Calculated properties

compound & symmetry & system & method & remark & result & experiment \\
\hline
La3TaS7 & Cmcm & +1% biaxial strain in the (001) plane & DFT-HSE06 & - & maximum distance from S to its first-shell neighbors 2.898 angstrom; lattice strain Δd/d$_0$ of the (001) planes -0.563 % & - \\
rhombohedral NiAgRh$_5$ & R3m, no. 160 & - & DFT-PBEsol & - & density of states N(E) averaged over approximately E$_F$ ± 0.2 eV 1.302 states/eV per atom; DOS spin polarization near E$_F$ -6.66 %; largest atomic spin magnetic moment 0.391 μB & - \\
hexagonal Hf$_6$CoGa$_2$ & P$\bar{6}$2m, no. 189 & pressurized to 16 GPa & DFT-r2SCAN & - & relative change in volume ΔV/V$_0$ -9.780 % & - \\
hexagonal Mo$_2$GaSi & P6$_3$/mmc, no. 194 & - & PET-OMAD-S (machine-learned potential) & without LO-TO splitting & highest optical phonon frequency at Γ 452 cm⁻¹ & - \\
tetragonal Hf$_4$CN & I4$_1$md, no. 109 & - & MS0 & - & cell volume per atom 15.6 Å³ per atom & - \\
tetragonal Al$_2$NiCu$_2$ & I4/mmm, no. 139 & - & DFT-PBEsol & - & density of states N(E) averaged over approximately E$_F$ ± 0.2 eV 0.302 states/eV per atom & - \\
hexagonal HfFeAs & P$\bar{6}$2m, no. 189 & in the NbFeAs lattice & DFT-PBEsol & - & average nearest-neighbor distance 2.457 angstrom; average Hf-site bond length (15 nearest neighbors) 2.884 angstrom & - \\
monoclinic Na$_5$AgAs$_2$S$_8$ & Pm, no. 6 & -0.75% axial strain in the [010] direction & DFT-HSE06 & - & theoretical minimum direct band gap 2.980 eV & - \\
tetragonal SrLa$_2$Te$_2$F$_4$ & I4/mmm, no. 139 & uniaxial strain ∥ [001]: +2%, transverse dimensions constant & DFT-PBEsol & - & theoretical VBM–CBM gap 0.63 eV & - \\
tetragonal ordered Cd$_{0.4}$Hg$_{0.6}$Se & I$\bar{4}$m2, no. 119 & - & PET-OMat-S+D3(BJ) (machine-learned potential) & - & cell volume per atom 29.2 Å³ per atom & - \\
tetragonal ordered Mg$_{0.4}$Hg$_{0.6}$Te & I$\bar{4}$m2, no. 119 & under biaxial strain of +1.6% in the (001) plane, other dimensions fixed & DFT-r2SCAN & - & m$_h$* (harmonic average over directions) 0.168 m_e; energy relative to the unstrained structure 4.512 meV/atom; half-trace of the in-plane stress tensor (compression negative) 1.263 GPa & - \\
CO2-III & Cmce & - & HSE06+D3 & - & cell volume per atom 15.2 Å³ per atom & CO2 (Pa-3): volume 14.82 Å³/atom (150 K, diffraction) \\
rhombohedral InGa$_3$Al$_2$N$_6$ & R3, no. 146 & (11$\bar{2}$0) plane strained biaxially by -3% & HSE06@PBE & - & theoretical VBM–CBM gap 3.39 eV & - \\
orthorhombic RhSn$_2$ & Cmce, no. 64 & - & DFT-HSE06 & - & theoretical VBM–CBM gap 0.00 eV & RhSn2 (C16, I4/mcm): band gap 0 eV (a metal, no gap) \\
orthorhombic AuCd$_2$ & Immm, no. 71 & - & DFT-HSE06 & doubtful: it includes the strain energy of another functional's geometry & formation enthalpy -0.12 eV/atom & - \\
tetragonal Nb$_5$In$_2$Sn & I4/mmm, no. 139 & - & SevenNet-l3i5 (machine-learned potential) & without LO-TO splitting & highest optical phonon frequency at Γ 177 cm⁻¹ & - \\
Y4Zn3In & R-3m & +2% biaxial strain in the (11-20) plane & SevenNet-l3i5 (machine-learned potential) & - & energy relative to the unstrained structure 5.229 meV/atom; half-trace of the in-plane stress tensor (compression negative) 1.689 GPa & - \\
stannite ZnCu2GeS4 & I-42m, #121 & - & SOGGA11 & - & formation enthalpy -0.28 eV/atom & - \\
tetragonal SnPb$_4$SeTe$_4$ & I4/mmm, no. 139 & - & PET-MAD-S 1.6 (machine-learned potential) & - & lowest Γ-point phonon frequency excluding acoustic modes (imaginary reported as negative) -90.53 cm⁻¹ & - \\
MnFe3C4 & Pmm2 & - & PET-OMat-S (machine-learned potential) & - & cell volume per atom 7.8 Å³ per atom & - \\
trigonal CoRuAl & P3m1, no. 156 & - & PBEsol+SOC & - & density of states N(E) averaged over approximately E$_F$ ± 0.2 eV 0.994 states/eV per atom; largest atomic spin magnetic moment 1.623 μB; largest magnitude of the atomic orbital moment μ$_L$ 0.100 μB & - \\
orthorhombic In$_2$Ga$_2$Se$_3$S & Fmm2, no. 42 & - & DFT-r2SCAN & doubtful: the gap is so narrow that the bands may be crossed or inverted & theoretical VBM–CBM gap 0.04 eV & - \\
triclinic C$_6$H$_{22}$Br$_4$N$_2$Sn & P$\bar{1}$, no. 2 & pressurized to 4 GPa & r2SCAN+D3(BJ) & - & cell length a 6.256 angstrom; unit-cell edge length b 7.303 angstrom; cell length c 7.690 angstrom; crystallographic density D$_x$ 2.809 g/cm^3; average nearest-neighbor distance 1.236 angstrom; shortest N–X distance (X in the first shell) 1.031 angstrom & - \\
Ti2TaVN2 & P4mm & - & DFT (LDA) & - & density of states N(E) averaged over approximately E$_F$ ± 0.2 eV 0.477 states/eV per atom & - \\